Formula & Space group & System & Functional & Volume [Å3/atom] & expt. \\
\hline
MnP-type FeAs & Pnma & - & PBE & 14 & volume = 13.81 Å³/atom (diffraction) \\
Cu3SSe2 & Cmcm & - & MACE-MPA-0 (machine-learned potential) & 19 & - \\
ordered In$_{0.5}$GaAl$_{0.5}$O$_3$ & Cm & (001) in-plane biaxial strain of -0.8% & PBE & 11 & - \\
WMoTe4 & P-6m2 & at 4 GPa & LDA & 22 & - \\